First-principles data

| Crystal | Symmetry | Case | Functional | Result | lab value |
|---|---|---|---|---|---|
| rhombohedral ordered Si₀.₅Sn₀.₅ | R3̄m, no. 166 | +0.5% [0001] uniaxial strain | hybrid DFT (HSE06) | density of states within about 0.2 eV of the Fermi level 0.116 states/eV per atom | - |
| rhombohedral GaNaO₂ | R3̄m, no. 166 | (0001)-plane biaxial strain: +1% | DFT-LDA | volume 10.1 Å³ per atom | unstrained GaNaO2 (Pna21): volume = 13.12 Å³/atom (diffraction) |
| tetragonal Al₃CuP₂Se₂ | P4̄m2, no. 115 | (001)-plane biaxial strain: +1% | hybrid DFT (HSE06) | calculated smallest direct gap 1.921 eV | - |
| SnB2TiS6 | R-3 | - | HSEsol | calculated smallest direct gap 1.000 eV | - |